Computed values

## SSe₂Te₃Zn₆ in Pm, no. 6
PBEsol results
electron band mass: 0.10 mₑ

## MgAgAl in Cmcm
r2SCAN results
λ: 0.467
mean free path of electrons at 300 K: 11.10 nm

## CoTa₂ in I4/mcm, no. 140
MS-B86bl results
average volume per atom: 15.2 Å³/atom
lab value: volume = 15.49 Å³/atom (diffraction)

## K₄Sb₂Zn in R3̄m, no. 166, +2% biaxial strain in the (10-10) plane
r2SCAN results
remark: doubtful
static dielectric constant: 8.2

## Ge₃N₄ in P31c, no. 159, -2.4% uniaxial strain along [11-20]
PBEsol results
lowest ω_opt(Γ) (< 0 if imaginary): 110.2 cm⁻¹
one-third of the trace of the high-frequency dielectric tensor: 5.165
direction-averaged n(0): 2.273
lab value: unstrained Ge3N4 (Fd-3m): refractive index = 2.4 (Brillouin scattering combined with laser ultrasonics)

## CuNi₄Rh₃ in P4/mmm, no. 123
r2SCAN results
lowest ω_opt(Γ) (< 0 if imaginary): 76.36 cm⁻¹

## Au₂S₄W in I4̄2m, no. 121, on the lattice of Ag2WS4
DD-r2SCANH results
calculated E_g^dir: 2.184 eV

## In₂RhY in Cmcm, no. 63
v2-sregTM results
N(E) within ~0.2 eV of E_F: 0.552 states/eV per atom